How well do first-principles methods describe beta-KrF2 (P42/mnm)?

### Lattice constant a
| source | value | notes |
|---|---|---|
| r²SCAN+rVV10 | 4.48 Å | calculated |
| r²SCAN+D3(BJ) | 4.522 Å | calculated |
| HSE06+D3 | 4.651 Å | calculated |
| lab | 4.585 Å | 193 K |

### Lattice constant c
| source | value | notes |
|---|---|---|
| HSE06+D3 | 5.851 Å | calculated |
| r²SCAN+rVV10 | 5.732 Å | calculated |
| lab | 5.827 Å | 193 K |